Computed values

compound	space group	case	lab value	theory	remark	result
Ga2AlSbAs2	Cm	-	-	vdW-DF-cx	-	electron effective mass 0.04 m₀
hexagonal Cs4V2O7	P6_3/mmc	-	-	r²SCAN	-	maximum site-projected spin moment 0.000 Bohr magnetons
orthorhombic Ru3Co5	Pmm2	(010) plane strained biaxially by +3%, remaining dimensions unchanged	-	LDA	-	average distance from each atom to its closest neighbor 2.479 angstrom; d_min(Co–first shell) 2.467 angstrom; largest Co–ligand distance in the first coordination shell 2.665 angstrom
hexagonal MoP	P-6m2	under biaxial strain of -1.6% in the (0001) plane	unstrained MoP (P-6m2): volume 14.35 Å³/atom (diffraction)	PET-MAD-S 1.6 (machine-learned potential)	-	volume 14.1 Å³/atom
trigonal SiGe	P3m1	under biaxial strain of +2.4% in the (0001) plane	-	PBEsol	-	wavenumber of the lowest-lying optical phonon at the Brillouin zone centre (negative if imaginary) 63.52 1/cm
WMoIrCoCu4	Amm2	+0.5% biaxial strain in the (001) plane	-	r²SCAN	-	largest Mo–ligand distance in the first coordination shell 2.734 angstrom; out-of-plane strain ε_⊥ for the (001) orientation -0.603 %
orthorhombic FeSe2	-	-	-	GW (G0W0@PBE)	-	calculated E_g^dir 0.879 eV
cubic LiCdPtSn	F-43m	-	-	PET-MAD-S 1.6 (machine-learned potential)	-	Hill shear modulus 32.46 GPa; VRH Young's modulus 87.69 GPa; single-crystal elastic constant C11 114.2 GPa; single-crystal elastic constant C12 89.82 GPa; single-crystal elastic constant C44 60.99 GPa; Poisson's ratio from the Hill-averaged bulk and shear moduli 0.351
orthorhombic MgZn4O5	Imm2	-	Mg0.2Zn0.8O (wurtzite, P63mc): band gap 3.58 eV (film, 300 K, UV-Vis transmittance and reflectance)	HSE06@PBE	-	calculated band-gap energy 2.87 eV
2H-GaSb	-	under biaxial strain of +2% in the (10-10) plane	-	PBEsol+D3(BJ)	-	wavenumber of the lowest-lying optical phonon at the Brillouin zone centre (negative if imaginary) 36.95 1/cm
hexagonal ZrCl3	P6_3/mcm	under biaxial strain of +1.6% in the (0001) plane	unstrained ZrCl3 (C2/m): volume 40.84 Å³/atom (diffraction)	LDA	-	volume 24.4 Å³/atom
tetragonal In3PAs2	I-4m2	-	-	LDA	-	volume 26.7 Å³/atom
tetragonal Sr2ZrTiO6	P4/mcc	-	-	rigid-ion Morse (force field)	-	volume 13.1 Å³/atom
trigonal AlGa2N3	P-3m1	-	-	MACE-MPA-0 (machine-learned potential)	-	incompressibility 216 GPa
TaW2N3	P-62c	+2.4% biaxial strain in the (0001) plane, other dimensions held	-	MACE-MPA-0 (machine-learned potential)	-	strain energy E_s 31.97 meV atom⁻¹; ⟨σ_∥⟩ (tension positive) 18.39 GPa
orthorhombic PdAuSn8	C222	-	-	PBEsol	-	mass density 8.614 g/cm3; average distance from each atom to its closest neighbor 2.794 angstrom; unit-cell edge length a 6.461 angstrom; b-axis length 11.51 angstrom; lattice parameter c 6.499 angstrom; mean Pd-site bond distance (CN = 8) 2.788 angstrom
monoclinic Ta6C5	C2/m	-	-	PET-OMat-S (machine-learned potential)	-	incompressibility 263 GPa
tetragonal YSc2InN4	I4/mmm	-	-	PBE	doubtful	hole conductivity effective mass (directional harmonic mean) 0.444 m₀
B11 TiAg	P4/nmm	under biaxial strain of +1.6% in the (110) plane	unstrained TiAg (tP4, P4/nmm): a = 4.11 Å	r²SCAN	-	unit-cell edge length a 2.893 angstrom; lattice parameter c 8.279 angstrom; mass density 7.472 g/cm3; average distance from each atom to its closest neighbor 2.831 angstrom; d_min(Ag–first shell) 2.893 angstrom; largest Ag–ligand distance in the first coordination shell 2.979 angstrom
orthorhombic Ti3N2O3	Cmc2_1	under biaxial strain of +2.4% in the (001) plane	-	SCAN	-	hole conductivity effective mass (directional harmonic mean) 1.666 m₀
orthorhombic PtPdSi2	Pmc2_1	-	-	AM05	-	density of states N(E) averaged over approximately E_F ± 0.2 eV 0.241 states/eV per atom
tetragonal TlGaTe2	I4/mcm	-	-	HSE06@PBE	-	calculated E_g^dir 0.920 eV
Ni2GaBi	Pmc21	+1.2% uniaxial strain along [001]	-	PET-MAD-S 1.6 (machine-learned potential)	-	volume 16.4 Å³/atom
rhombohedral Ga3AlO6	R3	-	-	r²SCAN	-	electron effective mass 0.30 m₀
rhombohedral MnZnSe2	R3m	-	Zn0.5Mn0.5Se (alloy, wurtzite, P63mc): density 4.7869 g/cm³ (X-ray density, X-ray diffraction)	PBE	not the ground state	unit-cell edge length a 4.116 angstrom; lattice parameter c 20.18 angstrom; mass density 4.683 g/cm3; average distance from each atom to its closest neighbor 2.503 angstrom
α-quartz GeO2	-	-	band gap 6.6 eV (hexagonal, quartz type)	HSE06@PBE	-	calculated E_g^dir 4.937 eV
cubic KCdF3	Pm-3m	-	-	PBE	-	incompressibility 55 GPa
elpasolite Cs2AgBiCl6	-	under biaxial strain of -3.6% in the (111) plane	-	PBE	-	hole conductivity effective mass (directional harmonic mean) 0.441 m₀; strain energy E_s 9.510 meV atom⁻¹; ⟨σ_∥⟩ (tension positive) -1.275 GPa
TiTa	Cmmm	+3% biaxial strain in the (001) plane	-	PBEsol	-	wavenumber of the lowest-lying optical phonon at the Brillouin zone centre (negative if imaginary) -83.25 1/cm
monoclinic Li2GaAlO4	C2/m	under biaxial strain of -1.5% in the (010) plane	-	PBEsol	-	calculated band-gap energy 4.96 eV
tetragonal Rb2FBr	P4/mbm	-1% axial strain in the [100] direction	-	r²SCAN	doubtful	hole conductivity effective mass (directional harmonic mean) 1.084 m₀
tetragonal Fe2Co3Ni3	P4mm	-	-	SevenNet-0 (machine-learned potential)	-	incompressibility 153 GPa